{"compound": "HfGe2MoTe3O2F16", "space_group": "P1", "method": "hybrid DFT (HSE06)", "computed band gap [eV]": 2.85}
{"compound": "Ni4B3", "space_group": "Pnma", "method": "DFT (r2SCAN)", "computed band gap [eV]": 0.00}
{"compound": "NaSr3SiS3", "space_group": "P-42m", "method": "DFT (r2SCAN)", "computed band gap [eV]": 0.58}
{"compound": "CaZn3Ti4O12", "space_group": "Im-3", "method": "evGW0", "computed band gap [eV]": 4.35}
{"compound": "Cs2BaSn2O6", "space_group": "I4/mmm", "method": "DFT (r2SCAN)", "computed band gap [eV]": 0.64}
{"compound": "In12Ga11Ge2P23", "space_group": "Pm", "system": "start: HSE06", "method": "GW (G0W0@HSE06)", "computed band gap [eV]": 0.80}
{"compound": "Ca4SnSe5", "space_group": "I4/m", "expt.": "Sn0.2Ca0.8Se (alloy, Fm-3m): band gap = 2.0 eV (film)", "method": "hybrid DFT (HSE06)", "computed band gap [eV]": 1.90}
{"compound": "K4SiSe2S2", "space_group": "P21212", "method": "hybrid DFT (HSE06)", "computed band gap [eV]": 3.53}
{"compound": "wolframite InTaO4", "space_group": "P2/c", "method": "r²SCANh", "computed band gap [eV]": 5.18}
{"compound": "Pt6Al3Ge2Si", "space_group": "P21", "method": "DFT (PBEsol)", "computed band gap [eV]": 0.00}
{"compound": "K8FeSb7S16", "space_group": "P-1", "method": "hybrid DFT (HSE06)", "computed band gap [eV]": 1.96}
{"compound": "HP2O3", "space_group": "P1", "system": "start: r²SCAN", "method": "GW (G0W0@r²SCAN)", "computed band gap [eV]": 5.46}